We ran PET-MAD-S 1.6 (machine-learned potential) on germanium disulfide in Pa3̄ (at the lattice parameters of SnS₂) and found that its lowest optical phonon at the zone centre (negative if imaginary) is -87.13 cm⁻¹.
We ran PET-MAD-S 1.6 (machine-learned potential) on MoSiC2 in P3m1 and found that its lowest optical phonon at the zone centre (negative if imaginary) is 75.84 cm⁻¹.
When AlN₃ScY in P3m1 (under biaxial strain of +1.5% in the (0001) plane) is calculated with DFT (r2SCAN), the lowest optical phonon at the zone centre (negative if imaginary) is 142.8 cm⁻¹.
We ran DFT-PBE on TiW in Pm3̄m (under biaxial strain of +1% in the (001) plane) and found that its lowest optical phonon at the zone centre (negative if imaginary) is 233.3 cm⁻¹.
We ran DFT-PBEsol on Mn2Co in Fmmm and found that its lowest optical phonon at the zone centre (negative if imaginary) is -119.2 cm⁻¹.
When A15 AsV₃ in Pm3̄n (under biaxial strain of +0.5% in the (110) plane) is calculated with DFT-PBEsol, the lowest optical phonon at the zone centre (negative if imaginary) is 150.0 cm⁻¹.
When ZrN in P63/mmc is calculated with DFT (LDA), the lowest optical phonon at the zone centre (negative if imaginary) is 128.1 cm⁻¹.
When Ag₅NiSn₂ in Pm is calculated with SevenNet-0 (machine-learned potential), the lowest optical phonon at the zone centre (negative if imaginary) is 51.41 cm⁻¹.
We ran DFT (r2SCAN) on CdHgTe₂ in P3m1 (uniaxially strained by +1% along [112̄0]) and found that its lowest optical phonon at the zone centre (negative if imaginary) is 22.04 cm⁻¹.
When As₂B₅P₂Sb in Imm2 is calculated with GFN1-xTB (tight binding), the lowest optical phonon at the zone centre (negative if imaginary) is 90.42 cm⁻¹.
When YGaGe in P-62m is calculated with PET-OMAD-S (machine-learned potential), the lowest optical phonon at the zone centre (negative if imaginary) is -56.55 cm⁻¹.
When C in Fd-3m (-1.5% biaxial strain in the (001) plane, other dimensions held) is calculated with PBE+D4, the lowest optical phonon at the zone centre (negative if imaginary) is 1339 cm⁻¹, the mean electronic relative permittivity is 5.789, the long-wavelength refractive index (mean over directions) is 2.406 and the birefringence (extraordinary less ordinary index) is 0.035. In experiments on unstrained C (diamond, Fd-3m), the electronic permittivity is 5.7 (square of refractive index) and the refractive index is 2.42 (at 514.5 nm). In experiments on unstrained C (graphite, P63/mmc), the size of the birefringence is 0.5 (single crystal).
We ran SevenNet-l3i5 (machine-learned potential) on CNa₂SZn₂ in P4mm and found that its lowest optical phonon at the zone centre (negative if imaginary) is 43.55 cm⁻¹.
When tetragonal germanium dioxide is calculated with DFT-PBEsol, the lowest optical phonon at the zone centre (negative if imaginary) is 151.2 cm⁻¹, the mean electronic relative permittivity is 4.409 and the long-wavelength refractive index (mean over directions) is 2.100. In experiments on it, the electronic permittivity is 4.1 (in the basal plane) and the refractive index is 2.016 (crystalline, 6-coordinated Ge, at 589 nm, mean over crystal directions if anisotropic).
When Co₂O₄PbPd in P2/m is calculated with PET-MAD-S 1.6 (machine-learned potential), the lowest optical phonon at the zone centre (negative if imaginary) is 22.61 cm⁻¹.
When C₂SiW in P6₃mc (+3% biaxial (0001) strain at constant perpendicular cell length) is calculated with DFT-PBE, the lowest optical phonon at the zone centre (negative if imaginary) is 54.25 cm⁻¹.
When CN₃Nb₃Ta in Pmm2 is calculated with PET-OMat-S (machine-learned potential), the lowest optical phonon at the zone centre (negative if imaginary) is -152.2 cm⁻¹.
We ran SevenNet-0+D3(BJ) (machine-learned potential) on a sheet of HfSe2 (+1.6% biaxial strain in its plane) and found that its lowest optical phonon at the zone centre (negative if imaginary) is 99.49 cm⁻¹.
When AlBNP in P6̄m2 (under biaxial strain of -0.8% in the (0001) plane) is calculated with PBE+D3(BJ), the lowest optical phonon at the zone centre (negative if imaginary) is 52.51 cm⁻¹.
We ran PET-MAD-S 1.6 (machine-learned potential) on Ge6S3SeTe2 in C2/m and found that its lowest optical phonon at the zone centre (negative if imaginary) is -143.6 cm⁻¹.
When Co₂IrNb in P4/mmm is calculated with DFT-PBEsol, the lowest optical phonon at the zone centre (negative if imaginary) is 151.7 cm⁻¹.
We ran rVV10 on B₂GaN₂P in Cm and found that its lowest optical phonon at the zone centre (negative if imaginary) is -85.56 cm⁻¹.
We ran MEAM (force field) on AlMg in R3̄m (uniaxially strained by -3% along [11̄00]) and found that its lowest optical phonon at the zone centre (negative if imaginary) is 156.2 cm⁻¹.
We ran rigid-ion Morse (force field) on scandium aluminate in R3c (under biaxial strain of -1.5% in the (0001) plane) and found that its lowest optical phonon at the zone centre (negative if imaginary) is 223.1 cm⁻¹.